1. monoclinic Mg₂Hg₄S₄TeSe in Cm: DFT (r2SCAN) energy of formation -0.60 eV/atom
2. trigonal CVMo in P3m1, 3 + 3 superlattice: v2-sregTM density of states within about 0.4 eV of the Fermi level 0.541 states/eV per atom
3. orthorhombic Ta₂Mo₂CoIrRh₂ in Pmmm, 1 + 1 superlattice: PET-OMat-S (machine-learned potential) volume 15.0 Å³/atom
4. rhombohedral CsK₂Au₃As₂ in R3̄m: OFR2 (remark: doubtful) mean electron mass 0.29 m_e
5. cubic YLa₃O in Pm3̄m: DFT-PBEsol energy of formation -1.19 eV/atom
6. MnWO4 in P2/c: hybrid DFT (HSE06) (remark: not the ground state) density 7.219 g/cm³, mean distance to the nearest neighbour 1.876 Å, lattice constant a 4.829 Å, lattice constant b 5.792 Å, lattice constant c 4.981 Å, β of the conventional cell 91.14 °; vs measured: density 7.25 g/cm³ (huebnerite), a = 4.83, b = 5.76, c = 4.994 Å (X-ray diffraction, on the paper's own axes)
7. rhombohedral Pt₂Co₃Cu₃ in R3̄m, 2 + 2 superlattice: DFT-PBEsol density 13.03 g/cm³, mean distance to the nearest neighbour 2.504 Å, lattice constant a 5.148 Å, lattice constant c 25.25 Å, mean distance from Cu to its 12 nearest neighbours 2.594 Å, mean distance from Co to its 12 nearest neighbours 2.556 Å
8. Sr2FeCuO4 in C2/m, 2 + 2 superlattice: r2SCAN+rVV10 (remark: not the ground state) net moment 0.38 μB/atom
9. orthorhombic AgGaSeS in Pmm2, 1 + 1 superlattice: SevenNet-0+D3(BJ) (machine-learned potential) elastic Debye temperature 189.3 K
10. monoclinic PbSi₅ in P2₁/m: PET-OMat-S (machine-learned potential) bulk modulus 68 GPa
11. monoclinic Hg₃S₂Se in Cc: TASK (remark: doubtful: so small a gap may close between the k-points) onset of strong absorption (10 per μm) 1.927 eV, reflectance at 589 nm 24.88 %, refractive index at 589 nm 2.865, extinction coefficient at 589 nm 0.565, refractive index at 193 nm 1.741, extinction coefficient at 193 nm 0.508
12. tetragonal Nb₂Cu in I4/mcm: DFT (r2SCAN) volume 16.0 Å³/atom
13. monoclinic Ti₄GaCuZn₆ in P2/c, 2 + 2 superlattice: PET-OMat-S (machine-learned potential) volume 15.1 Å³/atom
14. orthorhombic Nb₂Co₂SiGe in Pmc2₁, 4 + 4 superlattice: DFT (r2SCAN) energy of formation -0.58 eV/atom
15. B2 RuAl in Pm3̄m: PET-OMat-S (machine-learned potential) volume 13.6 Å³/atom; vs measured: volume 13.39 Å³/atom (diffraction)
16. tetragonal LaYPt₄Ga₄ in P4/nmm, 2 + 2 superlattice: DFT-PBEsol energy of formation -0.97 eV/atom